Simulation summary

DFT-r2SCAN predicts that zinc blende BeSe (under +1.5% shear between [001] and [110]) (remark: without LO-TO splitting) has a highest phonon wavenumber at q = 0 (without LO–TO splitting) of 500 1/cm. When BeSe (F-43m) is measured, the highest zone-centre phonon is 501 cm⁻¹ (film, Raman scattering).
PET-MAD-S 1.6 (machine-learned potential) gives SnAl2Te in I-42d (remark: without LO-TO splitting) a highest phonon wavenumber at q = 0 (without LO–TO splitting) of 333 1/cm.
PET-MAD-S 1.6 (machine-learned potential) gives InAlAsBi in P222_1 (at the lattice parameters of InAlAsSb) (remark: without LO-TO splitting) a highest phonon wavenumber at q = 0 (without LO–TO splitting) of 343 1/cm.
PET-MAD-S 1.6 (machine-learned potential) gives AlGaAsSb in P3m1 (remark: without LO-TO splitting) a highest phonon wavenumber at q = 0 (without LO–TO splitting) of 364 1/cm.